Simulation summary

BiY4AsO4 (Cmmm) | DFT (r2SCAN) | near-Fermi-level density of states (DOS, window half-width ≈ 0.4 eV) 0.137 states/eV per atom | highest Gamma-point phonon wavenumber of the calculated cell 623.0 1/cm
ZnBeS2 (Pmc21) | hybrid DFT (HSE06) | calculated bandgap energy 4.4 eV
Sn6PtPdSr2 (Amm2) | rMS-RPBEl | near-Fermi-level density of states (DOS, window half-width ≈ 0.4 eV) 0.343 states/eV per atom
HgNa2Te2 (P21/m), on the lattice of In2HgTe2 | hybrid DFT (HSE06) | near-Fermi-level density of states (DOS, window half-width ≈ 0.2 eV) 0.464 states/eV per atom
AuKRbAs (Ama2), at 3 GPa | TASK | calculated Eg (direct) 1.773 eV
Al3NiCoRu (P4mm) | HSE03 (remark: without LO-TO splitting) | highest phonon wavenumber at q = 0 (without LO–TO splitting) 413 1/cm
HfCs2F6 (P-3m1) | r2SCAN-L | mean atomic volume 19 Å³/atom; vs lab value: volume = 19.65 Å³/atom (diffraction)
Bi2TeO6 (Ccce), on the lattice of Bi2SeO6 | evGW@r2SCAN | calculated bandgap energy 3.0 eV
BiIn3S2Te4 (R3m) | SG4 | calculated bandgap energy 0.0 eV
PbPdHf (F-43m) | OFR2 | calculated bandgap energy 0.3 eV
TaTlCs2Se4 (I-42m) | DFT (PBEsol) (remark: doubtful) | harmonic average of the effective mass of holes over crystal directions 1.258 m₀
CoSc3 (P63/mmc), on the lattice of Sc3Sn | hybrid DFT (HSE06) (remark: doubtful: the cells may be in different spin or electronic states, so their differences needn't come from the stated change) | wavenumber of the lowest-lying optical phonon at the Brillouin zone centre (negative if imaginary) -365.0 1/cm
Pd2W (Immm), +2% biaxial strain in the (001) plane | EAM (force field) | mean atomic volume 16 Å³/atom
SrBaNCl (R3m) | DD-PBE0 | calculated Eg (direct) 2.867 eV
MnZn3Se4 (P-42m) | DFT (r2SCAN) | mean atomic volume 23 Å³/atom
V3TaN4 (Cmm2) | optPBE-vdW (remark: doubtful: it includes the strain energy of another functional's geometry) | formation energy -1.3 eV per atom